First-principles data

crystal  space group  functional  result  measured
rhombohedral KInS2  R-3m  r2SCAN+rVV10  density ρ 3.83 g/cm³; signed distance to the hull of all other phases (positive above) 10 meV per atom; cohesive energy 3.58 eV atom⁻¹  -
tetragonal WReB  P4/mbm  r²SCAN  density ρ 17.77 g/cm³; signed distance to the hull of all other phases (positive above) 43 meV per atom; cohesive energy 7.48 eV atom⁻¹; Fermi-level density of states 0.47 per eV per atom  -
CuNbS3  Pnma  r2SCAN+rVV10  energy released on O2 uptake 5.16 eV per molecule; O2 mass uptake (step 1) 10.6 %  -
monoclinic wolframite-type CuWO4  -  PBEsol  volume per atom 11 Å3/atom  CuWO4 (P-1): volume = 11.10 Å³/atom (diffraction)
monoclinic CrF2  P2_1/c  r²SCAN  density ρ 3.82 g/cm³; signed distance to the hull of all other phases (positive above) 58 meV per atom; cohesive energy 4.45 eV atom⁻¹  density = 3.79 g/cm³ (298 K), cohesive energy = 4.75 eV per atom (heats of formation)
Ba2SbBr  R-3m  HSE06  computed direct band gap 1.57 eV; computed SOC-corrected band gap 1.28 eV  -
rhombohedral Pa4VS5  R-3m  r²SCAN  volume per atom 20 Å3/atom  -
hexagonal LaAuIn  P-62m  r²SCAN  shear modulus 34 GPa; Young modulus 90 GPa  -
hexagonal Sc2Ti3CuSn3  P6_3/mcm  PBE  net spin moment 0.0 μB/atom  -
tetragonal Ca3CdSn2  P4/mmm  PBEsol  volume per atom 27 Å3/atom  -
orthorhombic NbO2I  Pnma  PBE  E_f -2.0 eV atom⁻¹  -
orthorhombic GdCoSi2  Cmcm  r²SCAN  density ρ 6.92 g/cm³; signed distance to the hull of all other phases (positive above) -10 meV per atom; cohesive energy 5.24 eV atom⁻¹; Fermi-level density of states 0.41 per eV per atom  -